compound	symmetry	case	theory	cell volume per atom [Å³/atom]	experiment
Al3Ga4NP6	R3m, No. 160	-	DFT-HSE06	19	-
SnPb	R-3m, No. 166	-1% uniaxial deformation along [1-100]	PET-OMat-S (machine-learned potential)	40	-
AlHg2AgSe2S2	Cm, No. 8	-	DFT-HSE06	26	-
Ga5IrLa	P4/mmm, No. 123	-	vdW-DF2	23	-
Ga3AlPAsSb2	Pm, No. 6	-	r2SCAN+D4	25	-
Ru2MoNb3	P4/mmm, No. 123	-	WC	16	-
AgYSe2	P3m1, No. 156	-	DFT-r2SCAN	26	-
CuVTi2	P4_2/mmc, No. 131	-	SevenNet-0 (machine-learned potential)	15	-
RuNbSi	P-6m2, No. 187	+1% biaxial strain parallel to (10-10)	DFT-r2SCAN	15	-
K4BeP2	R-3m	-	DFT-r2SCAN	32	volume = 32.36 Å³/atom (diffraction)
AlInPd2	P4/mmm, No. 123	-	mBEEF	16	-
HgCd2Se3	Cmc2_1, No. 36	-	DFT-r2SCAN	29	-
Na2AgCl3	Immm	-	PBE0	22	-
SnSe2 (tin diselenide)	I4/mmm, No. 139	-	optB88-vdW	25	SnSe2 (P-3m1): volume = 25.73 Å³/atom (diffraction)
CH2As4	Pm, No. 6	-	HSE06+D3(BJ)	16	-
Sc2Ru3Ir	R-3m	-	DFT-HSE06	16	-
Fr3HF2	P-3m1	-	DFT-PBEsol	29	-
ZnBeMg2Se4	I-42m, No. 121	-	DFT-HSE06	23	-
Zn4CuAu2	R-3m, No. 166	-	PET-MAD-S 1.6 (machine-learned potential)	16	-
AlInPAs	Pmm2, No. 25	-2.4% biaxial strain parallel to (010)	DFT-PBEsol	23	-
LiY5S8	I-4, No. 82	-	MACE-MPA-0 (machine-learned potential)	21	-
SiGe	Pmna, No. 53	-	DFT-HSE06	21	-
Mg4K2Cs2Sb3As	I4mm, No. 107	-	ωB97X	34	-
Mg2Ge (magnesium germanide)	P-62m, No. 189	-	DFT-PBEsol	20	-